First-principles data

With HSE06, we obtain for Cs4AuI3 (space group Pm-3m) a computed min. direct gap of 3.91 eV. Calculations on Mg6PtO8 (space group Fm-3m) with HSE06 yield a computed min. direct gap of 4.42 eV. Calculations on erbium trichloride (space group C2/m) with HSE06 (remark: 4f levels left out) yield a computed min. direct gap of 6.42 eV. Calculations on LiIn2AlCl6 (space group Imm2) with HSE06 yield a computed min. direct gap of 3.48 eV. Calculations on V2MoO8 (space group P1) with HSE06 yield a computed min. direct gap of 3.65 eV. With HSEsol, we obtain for Ca2TmAgTe4 (space group Cmmm) (remark: 4f levels left out) a computed min. direct gap of 2.02 eV. Calculations on NaLiWO4 (space group R-3) with HSE06 yield a computed min. direct gap of 6.54 eV, a density of 4.14 g/cc and an energy relative to competing phases of 9 meV per atom. With HSE06, we obtain for ordered Mg0.25Zn0.75Te (space group I-42m) a computed min. direct gap of 2.46 eV. When Mg0.25Zn0.75Te (alloy, F-43m) is measured, the band gap is 2.4 eV (UV-vis-NIR transmittance). Calculations on KGaSn2Se6 (space group P1) with HSE06 yield a computed min. direct gap of 2.14 eV. Calculations on Th3Zr2Pt5Sn5 (space group C2) with HSE06 yield a computed min. direct gap of 1.30 eV. With HSE06, we obtain for Rb2ZnS2 (space group Ibam) a computed min. direct gap of 3.66 eV. Calculations on ordered Cs0.5Na0.5AsO3 (space group P1) with r²SCAN yield a computed min. direct gap of 4.15 eV. With r²SCAN, we obtain for OsBr2Cl2 (space group P-31m) a computed min. direct gap of 0.36 eV. Calculations on MnTcO3 (space group R-3) with r2SCAN+U yield a computed min. direct gap of 1.90 eV. With HSE06, we obtain for Li3Bi (space group P63/mmc) a computed min. direct gap of 1.38 eV. Calculations on NaLaBe4N4 (space group I4/mcm) with HSE06 yield a computed min. direct gap of 3.08 eV.